Computed values

When unstrained BiSbSe2Te (alloy, R-3m) is measured, the band gap is 0.26 eV (5 K, onset of infrared transmittance).
Q: What does DFT-LDA give for BiSbSe2Te (R3m) (under biaxial strain of +2.4% in the (0001) plane, other dimensions fixed)?
A: The computed minimum direct band gap is 0.205 eV.

Q: What does PET-OMAD-S (machine-learned potential) give for Zr2CN (P4/mmm) (P4/mmm atomic arrangement with 22% mixed pairs)?
A: The total-energy difference E − E(ordered P4mm) is 19.51 meV atom⁻¹.

Measurements on Ga0.5In0.5As (alloy) find a band gap of 0.8 eV (polycrystal, 100 K, direct, n = 5e16 to 2.5e18 cm-3, photoconductivity).
Q: What does r2SCAN meta-GGA give for InGaAs2 (P3m1) ((11-20) plane strained biaxially by +1.5%)?
A: The computed band gap Eg is 0.0 eV.

Q: What does HSE06 hybrid DFT give for Pb2ZrTiO6 (Pmm2) ((001) plane strained biaxially by +1.5%) (remark: doubtful: the cells may differ in a second way, such as a distortion that only some of them made, so their differences needn't come from the stated change)?
A: The computed minimum direct band gap is 3.920 eV.

Q: What does DFT (PBEsol) give for an atomically thin sheet of MoSSe (uniaxially strained in-plane by -1.5%, normal to a shortest lattice vector)?
A: The computed minimum direct band gap is 1.757 eV.

Experimentally, InAs (F-43m) has a volume of 27.79 Å³/atom (diffraction).
Q: What does DFT (PBEsol) give for wurtzite InAs (P63mc)?
A: The V/N is 28 Å³/atom.

Q: What does GW (G0W0 from PBE) give for tetragonal PbTiO3 ((001) plane strained biaxially by +0.8%)?
A: The computed band gap Eg is 3.4 eV.

Task: estimate the optB88-vdW result for NbTa2ReSe8 (P3m1).
Answer: V/N 23 Å³/atom

Task: estimate the DFT (PBE) result for PbAs2S4 (Pnma) (-0.75% uniaxial deformation along [001]).
Answer: directional harmonic mean hole mass ⟨1/mh*⟩⁻¹ 0.843 m_e, strain energy per atom 0.152 meV atom⁻¹ and axial stress under uniaxial loading (tensile positive) -0.236 GPa

When unstrained Nb3Au (Pm-3n) is measured, the volume is 17.73 Å³/atom (diffraction).
Task: estimate the DFT (PBEsol) result for A15 Nb3Au (+3% uniaxial deformation along [110]).
Answer: V/N 17 Å³/atom

Q: What does DFT (PBE) give for Cu2Sc3GaO8 (R-3m) (+3% biaxial strain in the (11-20) plane) (remark: doubtful)?
A: The D(E) averaged from about 0.4 eV below to about 0.4 eV above EF is 0.477 states/eV per atom and the spin polarisation near the Fermi level is -76.12 %.

Q: What does DFT (PBE) give for Y2Co12As7 (P-6)?
A: The a is 9.355 angstrom and the cell length c is 3.728 angstrom.